Task: estimate the PBE result for Ga5NP3As (Cm, monoclinic).
Answer: density 4.567 g/cm³, mean distance to the nearest neighbour 2.238 Å, lattice constant a 19.82 Å, lattice constant b 3.798 Å, lattice constant c 5.316 Å and β of the conventional cell 105.5 °

Task: estimate the PBE result for ordered Sn0.125Ge0.875 (P-43m, cubic).
Answer: density 5.124 g/cm³, mean distance to the nearest neighbour 2.533 Å, lattice constant a 5.879 Å and mean distance from the Ge site to its 4 nearest neighbours 2.535 Å

Q: What does PBEsol give for ordered SnS0.25Se0.5Te0.25 (Cm, monoclinic)?
A: The density is 6.151 g/cm³, the mean distance to the nearest neighbour is 2.923 Å, the lattice constant a is 14.05 Å, the lattice constant b is 4.236 Å, the lattice constant c is 7.290 Å and the β of the conventional cell is 99.58 °.

Task: estimate the LDA result for Cs2GeBrI5 (I4mm, tetragonal).
Answer: density 5.299 g/cm³, mean distance to the nearest neighbour 2.934 Å, lattice constant a 7.686 Å, lattice constant c 11.17 Å and mean distance from the Ge site to its 6 nearest neighbours 2.700 Å

Q: What does PBEsol give for AuCu3-type ScPd3?
A: The density is 9.857 g/cm³, the mean distance to the nearest neighbour is 2.789 Å, the lattice constant a is 3.944 Å and the mean distance from the Pd site to its 12 nearest neighbours is 2.789 Å.
Measurements on it find a = 3.982 Å (diffraction).

Task: estimate the PBEsol result for SrSc2ZrO6 (R32, rhombohedral).
Answer: density 4.831 g/cm³, mean distance to the nearest neighbour 2.043 Å, lattice constant a 5.626 Å, lattice constant c 13.72 Å and mean distance from the Sc site to its 6 nearest neighbours 2.090 Å

Task: estimate the PBEsol result for IrNiGeSi (Pm, monoclinic).
Answer: density 10.61 g/cm³, mean distance to the nearest neighbour 2.368 Å, lattice constant a 5.277 Å, lattice constant b 3.508 Å, lattice constant c 5.945 Å and β of the conventional cell 90.90 °

Q: What does rev-vdW-DF2 give for AlGa2N3 (Cmcm, orthorhombic)?
A: The density is 5.296 g/cm³, the mean distance to the nearest neighbour is 1.901 Å, the lattice constant a is 3.313 Å, the lattice constant b is 17.21 Å, the lattice constant c is 4.586 Å and the mean distance from the Ga site to its 3 nearest neighbours is 1.927 Å.

Q: What does PBEsol give for SnGeBi2Te5 (P1, triclinic) (P1 configuration, 56% heteroatomic pairs)?
A: The density is 7.141 g/cm³, the mean distance to the nearest neighbour is 2.936 Å, the lattice constant a is 7.442 Å, the lattice constant b is 7.543 Å and the lattice constant c is 11.57 Å.

Q: What does PBE give for TmCuAs2 (P4/nmm, tetragonal) (remark: not the ground state)?
A: The density is 8.431 g/cm³, the mean distance to the nearest neighbour is 2.685 Å, the lattice constant a is 3.943 Å, the lattice constant c is 9.688 Å and the mean distance from the Tm site to its 12 nearest neighbours is 3.070 Å.
Measurements on TmCuAs2 (P4/nmm) find a = 3.854, c = 9.778 Å (295 K, diffraction).

Task: estimate the PBE result for In4Ga3N7 (R3m, rhombohedral).
Answer: density 6.388 g/cm³, mean distance to the nearest neighbour 2.048 Å, lattice constant a 3.420 Å, lattice constant c 59.02 Å and mean distance from the N site to its 4 nearest neighbours 2.101 Å

Task: estimate the PBEsol result for PtTe (Fm-3m, cubic).
Answer: density 12.86 g/cm³, mean distance to the nearest neighbour 2.752 Å, lattice constant a 5.504 Å and shortest distance from Pt to another atom 2.752 Å

Task: estimate the PBEsol result for WSnS2Te2 (Imm2, orthorhombic).
Answer: density 6.237 g/cm³, mean distance to the nearest neighbour 2.553 Å, lattice constant a 7.019 Å, lattice constant b 8.298 Å, lattice constant c 11.37 Å and mean distance from the W site to its 3 nearest neighbours 2.353 Å

Task: estimate the LDA result for KTlTeCl6 (P4_2/mmc, tetragonal).
Answer: density 4.164 g/cm³, mean distance to the nearest neighbour 2.725 Å, lattice constant a 6.904 Å and lattice constant c 9.767 Å

Task: estimate the PBE result for CsInSeTe (Pmm2).
Answer: density 4.237 g/cm³, mean distance to the nearest neighbour 2.917 Å, lattice constant a 4.367 Å, lattice constant b 4.625 Å, lattice constant c 8.814 Å and mean distance from the In site to its 4 nearest neighbours 2.757 Å

Q: What does PBE give for HfSi2O6 (C222, orthorhombic) (P = 12 GPa)?
A: The density is 4.270 g/cm³.